GGA-PBEsol run on Cd3 Nb2 P4 (P-43m, cubic), on the lattice of Nb2Cd3As4 finished: DOS near E_F (about ±0.2 eV) = 0.721 states/eV per atom
GGA-PBE run on HgS (mercury(II) sulfide) (P3221, trigonal) (remark: doubtful) finished: volume per atom = 28.0 Å³ per atom [experimental value: volume = 23.55 Å³/atom (diffraction)]
rev-vdW-DF2 run on Ge2 Si1 (I-4m2, tetragonal), +2% biaxial strain in the (110) plane (remark: without LO-TO splitting) finished: ω_max(Γ) = 380 cm⁻¹
DFT-LDA run on MnSnO3 (manganese metastannate) (R3c, rhombohedral) (remark: not the ground state; doubtful: it includes the strain energy of another functional's geometry) finished: enthalpy of formation = -1.67 eV atom⁻¹
SevenNet-0 (machine-learned potential) run on Al1 Bi1 In1 O6 Sc1 (R3, rhombohedral) finished: volume per atom = 13.6 Å³ per atom
SevenNet-l3i5 (machine-learned potential) run on L11 NiCu finished: volume per atom = 11.2 Å³ per atom
r²SCAN run on perovskite caesium cadmium fluoride, +3% biaxial strain in the (111) plane, other dimensions held (remark: doubtful) finished: hole effective mass m_h* harmonically averaged over directions = 1.176 m_e
GGA-PBEsol run on rock-salt vanadium(III) nitride (remark: without LO-TO splitting) finished: ω_max(Γ) = 391 cm⁻¹
r²SCAN run on Pb1 Te2 Zn1 (I4/mcm, tetragonal) finished: enthalpy of formation = -0.38 eV atom⁻¹
SevenNet-l3i5 (machine-learned potential) run on Al1 Ga1 In2 O6 (R3, rhombohedral) finished: enthalpy of formation = -1.96 eV atom⁻¹
r²SCAN run on Sn4Si (R-3m) finished: volume per atom = 32.1 Å³ per atom
GGA-PBEsol run on Bi2O2Se (bismuth oxyselenide) (I4/mmm, tetragonal) finished: a = 3.871 Å, length of lattice vector c = 12.14 Å, mass density = 9.656 g cm⁻³, mean nearest-neighbour distance = 2.502 Å [experimental value: a = 3.886, c = 12.207 Å (high-resolution X-ray diffraction)]
PET-OMat-S (machine-learned potential) run on ordered SnS1.25Se0.75 (Cm, monoclinic), -0.5% biaxial strain in the (001) plane finished: E(ε) − E(0) = 0.337 meV atom⁻¹, average in-plane normal stress (+ tensile, − compressive) = -0.429 GPa
DFT-LDA run on ordered Cs0.2K0.8 (C2/m, monoclinic) finished: enthalpy of formation = 0.01 eV atom⁻¹
GGA-PBEsol run on Ag2PdAl (F-43m) finished: incompressibility = 144 GPa
GGA-PBE run on Mo3 W4 (Fmm2, orthorhombic), -1% biaxial strain in the (001) plane finished: DOS near E_F (about ±0.2 eV) = 0.534 states/eV per atom